Al4(PO4)3(OH)3 (C2/c): calculated and measured properties

Volume: calculated: r²SCAN 9.54 Å³/atom | lab: 9.54 Å³/atom (diffraction)
Density: calculated: r²SCAN 3.09 g/cm³ | lab: 3.115 g/cm³ (trolleite, monoclinic, X-ray density); 3.08 g/cm³ (trolleite, monoclinic, X-ray density); 3.09 g/cm³ (trolleite, monoclinic); 3.1 g/cm³ (trolleite, measured specific gravity)